Computed values

We ran PBE on orthorhombic Mn$_{2}$HgS$_{3}$ [#44] and found that its volume is 23.7 Å³ per atom.
When NiCuAl2 [P4/mmm] is calculated with r²SCAN, the volume is 12.3 Å³ per atom.
We ran rigid-ion Morse (force field) on rhombohedral ZnNi$_{3}$TiSiO$_{8}$ [#160] and found that its volume is 10.0 Å³ per atom.
We ran PBE on 1T-palladium ditelluride and found that its volume is 25.3 Å³ per atom. Measurements on PdTe2 (P-3m1) find a volume of 23.90 Å³/atom (113 K, diffraction).
We ran rigid-ion Morse (force field) on monoclinic ordered Sr$_{0.25}$Ca$_{0.75}$O [#12] and found that its volume is 14.4 Å³ per atom.
We ran PET-OMAD-S (machine-learned potential) on orthorhombic gold(III) oxide [#43] and found that its volume is 13.0 Å³ per atom. In the lab, it shows a volume of 12.95 Å³/atom (diffraction).
When cubic AuSn$_{2}$ [#225] is calculated with PET-OMat-S (machine-learned potential), the volume is 26.1 Å³ per atom. Experiment gives AuSn2 (Pbca) a volume of 23.88 Å³/atom (diffraction).
We ran PET-MAD-S 1.6 (machine-learned potential) on rhombohedral Hg$_{2}$AsI [#160] and found that its volume is 34.3 Å³ per atom.
When monoclinic Fe$_{2}$Ni$_{3}$Al$_{5}$ [#12] is calculated with PBEsol, the volume is 11.6 Å³ per atom.
When monoclinic Zr$_{3}$NbW$_{2}$N$_{6}$ [#8] is calculated with optB88-vdW, the volume is 11.6 Å³ per atom.
We ran CHGNet 0.3.0 (machine-learned potential) on tetragonal lithium thiophosphate [#121] (remark: doubtful: it relaxed to a cell whose proportions differ from the given one's by over 8%) and found that its volume is 19.9 Å³ per atom.
We ran SevenNet-0 (machine-learned potential) on tetragonal Th$_{8}$Cd$_{3}$Cu [#89] and found that its volume is 29.1 Å³ per atom.